{"compound": "MoNbZr", "space_group": "I4mm", "method": "MACE-MPA-0 (machine-learned potential)", "volume [Å³ per atom]": 18.9}
{"compound": "L12 HfPt3", "space_group": "Pm-3m", "method": "r2SCAN+SOC", "volume [Å³ per atom]": 16.0, "experiment": "HfPt3 (P63/mmc): volume 15.83 Å³/atom (diffraction)"}
{"compound": "HgSnSe", "space_group": "P3m1", "method": "DFT (r2SCAN)", "volume [Å³ per atom]": 29.0}
{"compound": "HfNiP", "space_group": "P-6m2", "system": "+1.2% biaxial strain in the (0001) plane", "method": "r2SCAN+SOC", "volume [Å³ per atom]": 14.5}
{"compound": "SnTi2", "space_group": "P63/mmc", "system": "ε_biax = -3% in the (0001) plane", "method": "hybrid DFT (HSE06)", "volume [Å³ per atom]": 17.1, "experiment": "unstrained SnTi2 (P63/mmc): volume 17.81 Å³/atom (diffraction)"}
{"compound": "Zr2SnS6", "space_group": "P-3m1", "method": "rVV10", "volume [Å³ per atom]": 23.2}
{"compound": "B2 RuAl", "space_group": "Pm-3m", "system": "-3% uniaxial strain along [111]", "method": "CHGNet 0.3.0 (machine-learned potential)", "volume [Å³ per atom]": 13.4, "experiment": "unstrained RuAl (Pm-3m): volume 13.39 Å³/atom (diffraction)"}
{"compound": "arsenopyrite-type AsFeTe", "system": "uniaxial strain ∥ [010]: -1%", "method": "DFT (PBEsol)", "volume [Å³ per atom]": 17.3}
{"compound": "tetradymite-type Bi2Se2Te", "method": "PET-MAD-S 1.6+D3(BJ) (machine-learned potential)", "volume [Å³ per atom]": 30.7, "experiment": "volume 29.43 Å³/atom (diffraction)"}
{"compound": "AlGa2PSb2", "space_group": "P3m1", "system": "ε_biax = -2% in the (10-10) plane", "method": "DFT (PBEsol)", "volume [Å³ per atom]": 25.2}
{"compound": "N2NbZr", "space_group": "C2/m", "method": "optB86b-vdW", "volume [Å³ per atom]": 11.4}
{"compound": "RuTiV2", "space_group": "F-43m", "method": "DFT (r2SCAN)", "volume [Å³ per atom]": 13.8}